{"compound": "HCoO2", "space_group": "R-3m", "method": "r²SCAN+rVV10", "atomic volume [Å³ per atom]": 7.5, "experimental value": "HCoO2 (P63/mmc): volume = 7.77 Å³/atom (diffraction)"}
{"compound": "Zr3Ir2Cu", "space_group": "Cmmm", "method": "PBEsol", "remark": "doubtful: it relaxed to a cell whose proportions differ from the given one's by over 8%", "atomic volume [Å³ per atom]": 17.2}
{"compound": "ScCo2ZnGe2", "space_group": "P-3m1", "method": "r2SCAN", "atomic volume [Å³ per atom]": 14.3}
{"compound": "Ta3NbAu8", "space_group": "Immm", "method": "HSE06", "atomic volume [Å³ per atom]": 17.1}
{"compound": "ordered InP0.5Sb0.5", "space_group": "I-42d", "method": "PBEsol", "atomic volume [Å³ per atom]": 29.6}
{"compound": "Ag5AuSn2", "space_group": "Amm2", "method": "HSE12s", "atomic volume [Å³ per atom]": 19.6}
{"compound": "CaMgZn2Al", "space_group": "I-4m2", "method": "SevenNet-l3i5 (machine-learned potential)", "atomic volume [Å³ per atom]": 20.9}
{"compound": "SnPbGe3Si", "space_group": "Cm", "method": "PBEsol", "atomic volume [Å³ per atom]": 26.8}